Ga5N4P in Imm2 / PET-MAD-S 1.6 (machine-learned potential) / enthalpy of formation: -0.51 eV/atom
arsenic sulfoiodide (AsSI) in C2/m / HSE06+D3(BJ) / cell volume per atom: 25.7 Å³/atom
TaScO2 in R3m / PBEsol / enthalpy of formation: -2.13 eV/atom
TaTiRu3 in Cmcm / PET-MAD-S 1.6 (machine-learned potential) / lowest Γ-point phonon frequency excluding acoustic modes (imaginary reported as negative): 93.49 cm⁻¹
LiMgSb in P63mc / PBEsol (remark: without LO-TO splitting) / maximum zone-center phonon frequency (no LO-TO splitting): 273 cm⁻¹
HgBeS2 in I-42d / HSE06 (remark: doubtful: it includes the strain energy of another functional's geometry) / enthalpy of formation: -0.66 eV/atom
AlInZr2 in P4/mmm, +1% (100) biaxial strain / TASK / calculated band-gap energy: 0.00 eV
Zr3S4Se2 in C2/m, on the lattice of Sn3S4Se2 / r2SCAN+D3(BJ) / mean nearest-neighbour (NN) spacing: 2.580 angstrom / average Zr-site bond length (6 nearest neighbors): 2.608 angstrom
CuSrH3 in Cmc2_1 / PET-OMAD-S (machine-learned potential) / enthalpy of formation: -0.41 eV/atom
V2FeS6 in C2/m / r2SCAN+D3(BJ) (remark: without LO-TO splitting) / maximum zone-center phonon frequency (no LO-TO splitting): 482 cm⁻¹
BiLu2SbO6 in R3, +1% (0001) biaxial strain / r²SCAN (remark: doubtful) / lowest Γ-point phonon frequency excluding acoustic modes (imaginary reported as negative): 37.41 cm⁻¹ / average high-frequency dielectric constant: 3.983 / long-wavelength refractive index n∞ averaged over polarisation directions: 1.996 / extraordinary minus ordinary refractive index: -0.060
LiKSe in P4/nmm, under 3 GPa / PBEsol (remark: without LO-TO splitting) / maximum zone-center phonon frequency (no LO-TO splitting): 405 cm⁻¹
PtAg3 in Pm-3m, -1% biaxial strain in the (111) plane / mBEEF / cell volume per atom: 16.3 Å³/atom
Al4GeHfO10 in Amm2 / PBEsol (remark: doubtful) / hole effective mass mh* harmonically averaged over directions: 1.278 mₑ
calcium magnesium silicide (CaMgSi) in Pnma / revPBE0 / calculated direct gap Eg,dir: 0.974 eV [measured: band gap = 0.26 eV (photoemission)]
CuNiC4N4 in Cmcm / r2SCAN+D3(BJ) / magnetization M: 0.10 Bohr magnetons per atom
Al3InN3As in Pm, under 4 GPa / PET-OMAD-S (machine-learned potential) (remark: without LO-TO splitting) / maximum zone-center phonon frequency (no LO-TO splitting): 735 cm⁻¹
AlAgZr in P-6m2, [0001] axis strained uniaxially by -1.5% / SOGGA / cell volume per atom: 18.0 Å³/atom
anatase titanium dioxide in I4_1/amd, [001] axis strained uniaxially by +1.6% / LDA / cell volume per atom: 11.1 Å³/atom [measured: unstrained TiO2 (I41/amd): volume = 11.17 Å³/atom (diffraction)]
ZnScMg2 in P4mm / PBEsol / enthalpy of formation: -0.13 eV/atom
FeMnBaP2 in I-4m2 / HSE06 (remark: doubtful: the cells may be in different spin or electronic states, so their differences needn't come from the stated change) / cell volume per atom: 20.9 Å³/atom
AlZnCuAu in P4mm / r²SCAN / electronic DOS in a window of about ±0.2 eV centered on the Fermi energy: 0.223 states/eV per atom / average band velocity magnitude at EF: 10.62 10⁵ m/s / isotropically averaged Drude plasma energy: 7.543 eV / ab-plane unscreened plasma frequency: 7.846 eV / ωp ∥ c: 6.897 eV / ⟨ρλ⟩ (orientational average): 10.90 10⁻¹⁶ Ω m²
AlZnRh2 in P4/mmm / PET-MAD-S 1.6 (machine-learned potential) / elastic modulus C44: 110.0 GPa / νH: 0.267 / polycrystalline P-wave velocity: 5.812 km/s / shear sound speed (polycrystalline): 3.279 km/s / Debye characteristic temperature from elastic data: 458.5 K
NiPt2CoFe2 in P4mm / r2SCAN+rVV10 / cell volume per atom: 12.8 Å³/atom